Calculated properties

HSE06 hybrid DFT predicts that In11Ga12Sn2P23 [P3m1, no. 156] has a total magnetic moment per atom of 0.0 μ_B/atom.
r²SCAN+rVV10 gives NaSr3SbO6(10-11) surface [R-3c, no. 167] (remark: may be polar) a surface energy per unit area of 1.4 J m-2.
r2SCAN meta-GGA gives Co2NiGe3 [Pnma] a cell volume per atom of 13 Å^3/atom.
r²SCAN+rVV10 gives a (001)-oriented surface of ZnGa2S4 (zinc thiogallate) [Pnma, no. 62] an IP of 6.4 eV.
r²SCAN+rVV10 gives CdBeS2(320) surface [Pna2_1, no. 33] a surface energy per unit area of 0.6 J m-2.
r2SCAN meta-GGA predicts that Rb2Ti6O13 (rubidium hexatitanate) [C2/m, no. 12] has a calculated bandgap of 3.1 eV.
derived from HSE06, and from the study of self-trapping (r²SCAN+rVV10, with the carrier's self-interaction removed), with any spin-orbit correction gives NaSrAlH2F4 [P3] a calculated band gap (including any spin-orbit correction) minus the self-trapped hole level depth of 1.70 eV.
r2SCAN meta-GGA gives Fe9Ni2Ga [P-3m1] a ΔEf of 0.0 eV per atom.
r2SCAN meta-GGA predicts that AgNi2O4(11-2) surface [P2/m, no. 10] has a WF of 6.2 eV.
r2SCAN meta-GGA predicts that PdReN2 [P6_3/mmc, no. 194] has a total magnetic moment per atom of 0.0 μ_B/atom.
r²SCAN+rVV10 predicts that SiTeSe [Cc, no. 9] has a ΔEf of -0.3 eV per atom.
r2SCAN meta-GGA gives Mn3AlC [Cmcm] a maximum local magnetic moment of 2.99 Bohr magnetons, a volume magnetization μ0M of 1.61 T, an absolute spin polarisation at the Fermi level of 35 % and an E(lowest non-FM order) − E(FM) of 47 meV per magnetic atom. As measured, Mn3AlC (perovskite type, Pm-3m) has an ordered moment of 1.25 μB (for Mn). As measured, Mn3AlC (Pm-3m) has a saturation moment per atom of 0.726 μB (powder, 77 K, Faraday balance).
HSE06 hybrid DFT predicts that Mg23ZnSb4As4N8 [Amm2] (carriers: holes) has a HSE06 hole effective mass along the lightest direction of 0.33 m_0, a largest eigenvalue of the HSE06 hole effective mass tensor of 0.56 m_0, an assured HSE06 hole DOS effective mass of 0.51 m_0, a valence band complexity factor Nv*K* from HSE06 of 1.2, an assured HSE06 complexity factor for holes of 1.2 and a minimum same-k energy spacing between the topmost valence band and the next near the valence band maximum in HSE06 of 0.03 eV.
HSE06 hybrid DFT predicts that HfGeO4 [I41/a] has a calculated bandgap of 6.2 eV.
HSE06 hybrid DFT predicts that LiScSiO4 [Pnma] has a cell volume per atom of 11 Å^3/atom. As measured, it has a volume of 10.70 Å³/atom (diffraction).
r2SCAN meta-GGA gives hexagonal neodymium hydroxide an electronic dielectric permittivity εel (r2SCAN meta-GGA) of 3.16.